According to HISS, CuZrSe2 in P-3m1 has an average DOS within approximately ±0.2 eV of the Fermi level of 0.320 states/eV per atom and an average Fermi velocity of 6.685 10⁵ m/s.

At the LAK level, AlB3N3As in R3m shows an average DOS within approximately ±0.2 eV of the Fermi level of 0.100 states/eV per atom.

At the optB88-vdW level, Ag2B in Pnnm (with the lattice vectors of Pt2B) shows an average DOS within approximately ±0.2 eV of the Fermi level of 0.487 states/eV per atom.

According to HSE12s, Ag2NiSn in P4/mmm has an average DOS within approximately ±0.2 eV of the Fermi level of 0.293 states/eV per atom and an average Fermi velocity of 10.85 10⁵ m/s.

According to HSE, ZrNbP2 in R3m has an average DOS within approximately ±0.2 eV of the Fermi level of 0.504 states/eV per atom and an average Fermi velocity of 4.656 10⁵ m/s.

At the mTASK level, NbRu in Cmcm shows an average DOS within approximately ±0.2 eV of the Fermi level of 0.639 states/eV per atom and an average Fermi velocity of 4.628 10⁵ m/s.

At the SCAN level, YAgAs in P-6m2 shows an average DOS within approximately ±0.2 eV of the Fermi level of 0.502 states/eV per atom and an average Fermi velocity of 4.839 10⁵ m/s.

At the optPBE-vdW level, Ru5Ge in P-3m1 (with the lattice vectors of Fe5Ge) shows an average DOS within approximately ±0.2 eV of the Fermi level of 0.955 states/eV per atom.

At the MS-B86bl level, Y3LuB4 in Cm (under biaxial strain of -0.8% in the (001) plane) shows an average DOS within approximately ±0.2 eV of the Fermi level of 0.621 states/eV per atom, an energy difference ΔE with respect to the unstrained lattice of 1.569 meV per atom and an avg. in-plane stress (+ = tension) of -1.617 GPa.

According to r²SCAN, Ni3InAl2 in P4/mmm has an average DOS within approximately ±0.2 eV of the Fermi level of 0.356 states/eV per atom, a free-carrier plasma energy averaged over all directions of 6.408 eV, a free-carrier plasma energy in the ab plane of 6.925 eV, an intraband plasma energy for polarisation parallel to the c axis of 5.221 eV, a product of resistivity and electron mean free path, averaged over directions of 9.359 10⁻¹⁶ Ω m² and a ρλ figure of merit for basal-plane transport of 7.875 10⁻¹⁶ Ω m².

According to GGA-PBEsol, ordered In0.5GaAl0.5NAs in Pm (at 4 GPa) has an average DOS within approximately ±0.2 eV of the Fermi level of 0.174 states/eV per atom.

According to LDA (VWN), ordered In0.5Al0.5Te in R-3m has an average DOS within approximately ±0.2 eV of the Fermi level of 0.282 states/eV per atom and an average Fermi velocity of 6.842 10⁵ m/s.

According to TASK, Ga5N4Sb in I-4m2 (remark: doubtful) has an average DOS within approximately ±0.2 eV of the Fermi level of 0.155 states/eV per atom.

At the r2SCAN+rVV10+SOC level, Zn5Cu4 in I4/mmm (with the lattice vectors of Au5Cu4) shows an average DOS within approximately ±0.2 eV of the Fermi level of 0.232 states/eV per atom.

At the r²SCAN level, L12 NiAu3 in Pm-3m (remark: doubtful) shows an average DOS within approximately ±0.2 eV of the Fermi level of 0.610 states/eV per atom and an average Fermi velocity of 4.684 10⁵ m/s.

According to HSE, YMn2Ge2 in I4/mmm has an average DOS within approximately ±0.2 eV of the Fermi level of 0.226 states/eV per atom, a spin polarization near the Fermi level of -26.20 % and a largest on-site spin moment of 4.165 μB. As measured, it has an ordered moment of 2.23 μB (for Mn, 2 K, neutron powder diffraction).